First-principles data

Task: estimate the r²SCAN+rVV10 result for orthorhombic NaSrAs in No. 62 (remark: without LO-TO splitting).
Answer: highest Γ-point phonon frequency 207 1/cm

Q: What does r²SCAN give for rhombohedral Ho9Ti6TaO28 in No. 166 (remark: without LO-TO splitting)?
A: The highest Γ-point phonon frequency is 836 1/cm.

Task: estimate the r²SCAN+rVV10 result for elpasolite Cs2KLuF6 (remark: without LO-TO splitting).
Answer: highest Γ-point phonon frequency 511 1/cm

Task: estimate the r²SCAN result for trigonal KNa2Li(SO4)2 in No. 147 (remark: without LO-TO splitting).
Answer: highest Γ-point phonon frequency 1214 1/cm

Q: What does HSE give for orthorhombic BiAlO3 in No. 63 (remark: without LO-TO splitting)?
A: The highest Γ-point phonon frequency is 738 1/cm.

Q: What does r²SCAN+D4 give for ScOI in P21/c (remark: without LO-TO splitting)?
A: The highest Γ-point phonon frequency is 558 1/cm.

Task: estimate the r²SCAN+rVV10 result for Bi2SnSe4 in R-3m (remark: without LO-TO splitting).
Answer: highest Γ-point phonon frequency 179 1/cm

Task: estimate the r²SCAN result for hexagonal lithium cadmium borate (remark: without LO-TO splitting).
Answer: highest Γ-point phonon frequency 1325 1/cm

Q: What does r²SCAN give for rhombohedral LuAlF6 in No. 148 (remark: without LO-TO splitting)?
A: The highest Γ-point phonon frequency is 652 1/cm.

Task: estimate the r²SCAN+rVV10 result for triclinic TlTaBr5Cl3 in No. 1 (remark: without LO-TO splitting).
Answer: highest Γ-point phonon frequency 367 1/cm

Task: estimate the r²SCAN+rVV10 result for monoclinic Nb2Mo2O11 in No. 5 (remark: without LO-TO splitting).
Answer: highest Γ-point phonon frequency 969 1/cm

Q: What does GGA-PBEsol give for tetragonal BiPaO4 in No. 141 (remark: without LO-TO splitting)?
A: The highest Γ-point phonon frequency is 623 1/cm.

Q: What does r²SCAN give for rhombohedral NaLi6TaO6 in No. 166 (remark: without LO-TO splitting)?
A: The highest Γ-point phonon frequency is 745 1/cm.

Task: estimate the HSE result for monoclinic barium disulfide (BaS2) in No. 15 (remark: without LO-TO splitting).
Answer: highest Γ-point phonon frequency 491 1/cm
Measurements on BaS2 (C2/c) find a highest zone-centre phonon of 474 cm⁻¹ (nanostructure, Raman).

Q: What does r²SCAN give for β-GaO(OH) in Pmn21 (remark: without LO-TO splitting)?
A: The highest Γ-point phonon frequency is 2801 1/cm.

Task: estimate the r²SCAN+rVV10 result for monoclinic NaSc(SO4)2 in No. 12 (remark: without LO-TO splitting).
Answer: highest Γ-point phonon frequency 1311 1/cm

Task: estimate the r²SCAN+rVV10 result for triclinic NaSrB5O9 in No. 1 (remark: without LO-TO splitting).
Answer: highest Γ-point phonon frequency 1455 1/cm

Q: What does r²SCAN give for orthorhombic cesium phosphate (Cs3PO4) in No. 62 (remark: without LO-TO splitting)?
A: The highest Γ-point phonon frequency is 1013 1/cm.

Q: What does r²SCAN give for monoclinic Pr4Sc3Rh5O18 in No. 14 (remark: without LO-TO splitting)?
A: The highest Γ-point phonon frequency is 728 1/cm.

Q: What does r²SCAN+rVV10 give for tetragonal LiBaTeF in No. 129 (remark: without LO-TO splitting)?
A: The highest Γ-point phonon frequency is 372 1/cm.

Task: estimate the r²SCAN result for lithium oxybromide antiperovskite (remark: without LO-TO splitting).
Answer: highest Γ-point phonon frequency 462 1/cm

Task: estimate the r²SCAN result for orthorhombic potassium formate (KHCO2) in No. 44 (remark: without LO-TO splitting).
Answer: highest Γ-point phonon frequency 2847 1/cm

Q: What does r²SCAN give for hexagonal BaThF6 in No. 187 (remark: without LO-TO splitting)?
A: The highest Γ-point phonon frequency is 497 1/cm.

Task: estimate the r²SCAN+rVV10 result for InSb(P2O7)2 in Pna21 (remark: without LO-TO splitting).
Answer: highest Γ-point phonon frequency 1299 1/cm

Q: What does r²SCAN give for elpasolite Cs2KInF6 in No. 225 (remark: without LO-TO splitting)?
A: The highest Γ-point phonon frequency is 502 1/cm.

Task: estimate the r²SCAN result for rhombohedral SrBi2S4 in No. 166 (remark: without LO-TO splitting).
Answer: highest Γ-point phonon frequency 266 1/cm

Task: estimate the GGA-PBEsol result for orthorhombic NaLiMoO4 in No. 74 (remark: without LO-TO splitting).
Answer: highest Γ-point phonon frequency 896 1/cm

Task: estimate the r²SCAN+rVV10 result for Tl2TeBr6 in Fm-3m (remark: without LO-TO splitting).
Answer: highest Γ-point phonon frequency 197 1/cm

Q: What does r²SCAN+rVV10 give for tetragonal KNa2(BF4)F2 in No. 119 (remark: without LO-TO splitting)?
A: The highest Γ-point phonon frequency is 1124 1/cm.

Task: estimate the r²SCAN result for tetragonal rubidium perrhenate (RbReO4) in No. 121 (remark: without LO-TO splitting).
Answer: highest Γ-point phonon frequency 986 1/cm

Q: What does r²SCAN give for cubic Ca3B2N4 in No. 221 (remark: without LO-TO splitting)?
A: The highest Γ-point phonon frequency is 1807 1/cm.

Q: What does r²SCAN+rVV10 give for K4Ba2Bi2O in I4/mmm (remark: without LO-TO splitting)?
A: The highest Γ-point phonon frequency is 308 1/cm.